TaWNbRu (F4̄3m, No. 216) by DFT (LDA) → polycrystalline Poisson's ratio ν (Hill average) 0.305, polycrystalline longitudinal elastic wave velocity vl 5.415 km/s, polycrystalline shear wave velocity 2.868 km/s, Debye temperature ΘD from the average sound velocity 383.0 K
AlNb₄ (C2/m, No. 12) by HSEsol → mean atomic volume 17.1 A^3/atom
Sn₂GeSi₉ (P3m1, No. 156), uniaxial [0001] strain of +2.4% by DFT-PBEsol → average DOS within approximately ±0.4 eV of the Fermi level 0.158 states/eV per atom, strain energy Es 5.907 meV/atom, σ (uniaxial, tension positive) 3.515 GPa
LiPtH (P4/mmm, No. 123) by PET-OMat-S (machine-learned potential) → mean atomic volume 10.3 A^3/atom
MgPt₆Al (P4/mmm, No. 123) by DFT-HSE06 → mean atomic volume 14.8 A^3/atom
CsScSeTe (R3m, No. 160) by MS-B86bl → reciprocal of the direction-averaged inverse hole effective mass 0.389 m_e
Rb₂TeO₃ (P321, No. 150) by r²SCAN+D3(BJ) → mean atomic volume 22.4 A^3/atom; vs experiment: Rb2TeO3 (C2/m): volume 22.73 Å³/atom (diffraction)
Zr₂Au₄ZnAl (P3̄m1, No. 164) by DFT-r2SCAN → average DOS within approximately ±0.2 eV of the Fermi level 0.425 states/eV per atom